compound  symmetry  case  functional  remark  result  observed
GaP  P-6m2  -  PBE  -  ρ$_{calc}$ 4.678 g cm⁻³; mean nearest-neighbour distance 2.616 Å; unit-cell edge length a 3.628 Å; lattice parameter c 3.136 Å; d$_{min}$(Ga–any atom) 2.616 Å  GaP (cubic -43m, F-43m): density 4130 kg/m³
Cd$_{4}$Hg$_{2}$SSe$_{5}$  P3m1  +0.8% biaxial strain in the (11-20) plane  PBE  -  elastic strain energy 0.613 meV atom⁻¹; direction-averaged in-plane stress σ$_{ip}$ (positive for tension) 0.495 GPa  -
Ca2MnNiO6  P4/mmm  -  PET-OMat-S (machine-learned potential)  -  C44 48.66 GPa  -
ordered ZnS$_{0.75}$Se$_{0.25}$  Pm  +1.5% uniaxial strain along [001], other dimensions held  mBJ  -  harmonic mean of the directional hole effective masses 0.592 m_0  -
B2 RuTi  -  -  PBEsol  -  DOS near E$_{F}$ (about ±0.2 eV) 0.254 states/eV per atom; average v$_{F}$ 7.314 10⁵ m/s  -
MnZn3  Pm-3m  -  WC  not the ground state  bulk modulus 130 GPa  -
Ga$_{2}$LaO$_{6}$Y  P3m1  -  PBEsol  -  m$_{e}$* 0.32 m_0  -
Te$_{3}$Zr$_{2}$  R-3  +1.5% uniaxial strain along [0001]  r2SCAN+SOC  -  DOS near E$_{F}$ (about ±0.2 eV) 0.430 states/eV per atom  -
CoMn$_{2}$Pd  P4/mmm  -2% uniaxial strain along [001]  LDA  -  net magnetization 2.22 μB/atom  -
GeO$_{6}$Ti$_{2}$  C2  -  PBEsol  -  ⟨d⟩ from the Ge site to its 4 NNs 1.749 Å  -
WMoS2Se2  P-6m2  -  PET-OMAD-S+D3(BJ) (machine-learned potential)  -  bulk modulus 78 GPa  -
MoNbW$_{2}$  Imm2  +3.6% shear strain between [001] and [100]  PBE  -  DOS near E$_{F}$ (about ±0.2 eV) 0.434 states/eV per atom; elastic strain energy 7.039 meV atom⁻¹; τ 3.752 GPa  -
ordered In$_{0.5}$Al$_{0.5}$P  F-43m  -  PBEsol  -  atomic volume 22.8 Å3/atom  -
AgLuO$_{12}$Ta$_{4}$  P-1  -  r2SCAN  -  calculated direct band gap 2.838 eV  -
ClH$_{3}$Li$_{4}$O$_{3}$  P2$_{1}$/m  -  LAK  doubtful: it includes the strain energy of another functional's geometry  heat of formation -1.80 eV atom⁻¹  -
ordered MgSn$_{0.5}$Ge$_{0.5}$O$_{3}$  R3  -  PBEsol  -  frequency of the lowest Γ-point optical mode (negative values denote imaginary frequencies) 202.2 1/cm  -
C11b Ni$_{2}$Ta  -  +1.5% biaxial strain in the (100) plane  PBE  -  atomic volume 13.4 Å3/atom  unstrained Ni2Ta (I4/mmm): volume 13.11 Å³/atom (diffraction)
ordered NaLiSe$_{0.5}$Te$_{0.5}$  P4mm  -  PBEsol  doubtful: it includes the strain energy of another functional's geometry  heat of formation -1.11 eV atom⁻¹  -
ordered GaP$_{0.375}$As$_{0.375}$Sb$_{0.25}$  Pm  +5.4% shear strain between [001] and [010]  PBE0@PBE  doubtful: a single step from semilocal orbitals may not be sound here  calculated direct band gap 1.317 eV  -
InN$_{3}$Sc$_{2}$  I4/mmm  -  PW91  -  C33 318.3 GPa; C44 136.7 GPa; polycrystalline Poisson's ratio ν (Hill average) 0.226; longitudinal sound velocity v$_{l}$ (polycrystalline) 7.877 km/s; aggregate shear-wave velocity V$_{S}$ 4.687 km/s; elastic Debye temperature θ$_{D}$ 672.0 K  -
AlB2-type B$_{2}$V  -  -  PBE  -  unit-cell edge length a 2.996 Å; lattice parameter c 3.029 Å; ρ$_{calc}$ 5.116 g cm⁻³; mean nearest-neighbour distance 1.920 Å; shortest B–neighbor distance in the first coordination shell 1.730 Å; longest center-to-vertex distance in the B coordination polyhedron 1.730 Å  a = 3.001, c = 3.061 Å (AlB2 type), density 5.1 g/cm³ (hexagonal, X-ray)
ZrTiSi4  F222  +1.6% biaxial strain in the (001) plane  LDA  -  calculated E$_{g}$ 0.00 eV  -
ordered PbHf$_{0.5}$Ti$_{0.5}$O$_{3}$  P4mm  -  r2SCAN  doubtful: it includes the strain energy of another functional's geometry  energy per atom referenced to the Imm2 structure -9.54 meV atom⁻¹  -
BrCo$_{2}$N  P3m1  -  PBE  doubtful  heat of formation 0.23 eV atom⁻¹  -